Simulation summary

Formula & Symmetry & Case & Method & Remark & Result & expt. \\
\hline
LuScCu2O4 & P-3m1 & - & r²SCAN & - & average volume per atom 13.6 Å3/atom & - \\
SrV2O6 & C2/m & +2.4% biaxial strain in the (010) plane & GGA-PBEsol & doubtful: two programs disagree under PBEsol & mean biaxial stress (tension positive) 1.804 GPa & - \\
O$_4$Zn$_2$Zr & #74 & - & HSE & - & computed direct band gap 4.379 eV & - \\
NaLi2AsBr6 & R-3 & - & HSE & - & computed band gap 3.93 eV & - \\
SrLiZn2Ga & Imm2 & - & LDA & - & E$_f$ -0.19 eV/atom & - \\
PtS$_{10}$Sn$_2$Zr$_2$ & #164 & - & rev-vdW-DF2 & doubtful: it includes the strain energy of another functional's geometry & E$_f$ -0.99 eV/atom & - \\
Ca2ThTeS3 & Amm2 & - & r²SCAN & - & hole effective mass m$_h$* harmonically averaged over directions 0.788 m_0; highest Γ-point phonon frequency of the simulation cell 270.6 cm⁻¹; energy relative to the composition-weighted average of Ca$_2$ThTe$_4$ and Ca$_2$ThS$_4$ in their Cmmm forms 10.66 meV per atom & - \\
Ba$_2$Bi$_2$Mg & #36 & - & SevenNet-l3i5 (machine-learned potential) & - & Voigt–Reuss–Hill shear modulus 7.04 GPa; Young's modulus (Voigt–Reuss–Hill average) 19.04 GPa; Poisson's ratio from the Hill-averaged bulk and shear moduli 0.352; polycrystalline longitudinal sound velocity 2.339 km/s; polycrystalline shear wave velocity 1.118 km/s; Θ$_D$ (elastic) 107.5 K & - \\
Cl$_6$GeHg & #148 & - & HSE & - & computed direct band gap 2.462 eV & - \\
LaNi2B2 & C2/c & - & MACE-MPA-0 (machine-learned potential) & - & lowest q = 0 optical phonon frequency ν$_{opt}$ (minus sign if imaginary) 91.45 cm⁻¹ & - \\
As$_2$Cd & #98 & - & LDA & - & average volume per atom 23.9 Å3/atom & - \\
Al$_2$Ta & #191 & - & SevenNet-l3i5 (machine-learned potential) & without LO-TO splitting & ω$_{max}$(Γ) 402 cm⁻¹ & - \\
CaCoSn & P4/nmm & - & MACE-MPA-0 (machine-learned potential) & - & E$_f$ -0.33 eV/atom & - \\
Ba$_2$LaNbO$_6$ & #12 & -2% uniaxial deformation along [100] & LC-ωPBE & - & average volume per atom 15.8 Å3/atom & unstrained Ba2LaNbO6 (C2/m): volume 16.10 Å³/atom (diffraction) \\
NaAlS2 & P-4m2 & - & r²SCAN & - & electron effective mass m* 0.31 m_0 & - \\
NiPt$_2$V & #123 & - & r2SCAN+rVV10 & - & average volume per atom 13.5 Å3/atom & - \\
cubic spinel Ga$_2$O$_4$Zn & - & -1.5% uniaxial deformation along [110] & AM05 & - & computed band gap 2.61 eV & - \\
Au$_2$Cl$_2$CsI & #11 & - & r2SCAN+SOC & - & average volume per atom 31.8 Å3/atom & - \\
MgScZr2 & P4mm & - & LAK & - & DOS near E$_F$ (about ±0.2 eV) 1.132 states/eV per atom; average v$_F$ 2.000 10⁵ m/s & - \\
CuRhTe$_4$ & #10 & - & HSE & - & lowest q = 0 optical phonon frequency ν$_{opt}$ (minus sign if imaginary) 60.49 cm⁻¹ & - \\
InGa3BP5 & R3m & - & HSE & - & computed direct band gap 0.888 eV; hole effective mass m$_h$* harmonically averaged over directions 0.289 m_0 & - \\
F$_5$Fr$_2$NbO & #107 & -3% uniaxial deformation along [100] & GGA-PBEsol & - & average volume per atom 22.4 Å3/atom & - \\
ScTiPtGa & P4mm & - & MACE-MPA-0 (machine-learned potential) & - & E$_f$ -0.74 eV/atom & - \\
YScZn2 & P4/mmm & - & r2SCAN+D3(BJ) & - & average volume per atom 20.1 Å3/atom & - \\
GeLi$_2$S$_2$Se$_2$Sr & #5 & (001) biaxial strain, ε = -1% & RS-DDH & - & computed band gap 3.01 eV & - \\
Ca$_3$S$_4$Sn & #123 & - & PET-OMat-S (machine-learned potential) & - & lowest q = 0 optical phonon frequency ν$_{opt}$ (minus sign if imaginary) 50.31 cm⁻¹ & - \\
AgAu$_2$Cu$_2$Sn & #115 & - & HSE & - & DOS near E$_F$ (about ±0.2 eV) 0.272 states/eV per atom & - \\
Al$_4$InN$_2$Sb$_3$ & #160 & - & HSE & doubtful & DOS near E$_F$ (about ±0.2 eV) 0.136 states/eV per atom & - \\
LaLiTe$_2$ & #156 & - & GGA-PBEsol & - & ε(0) 13.5 & - \\
S$_3$SnZn & #148 & - & LDA & - & hole effective mass m$_h$* harmonically averaged over directions 0.489 m_0 & - \\
CdHgSe2 & P4/mmm & - & GGA-PBEsol & - & E$_f$ -0.29 eV/atom & - \\
MgHg3O4 & I4/mmm & - & HSE & doubtful: it includes the strain energy of another functional's geometry & E$_f$ -0.71 eV/atom & - \\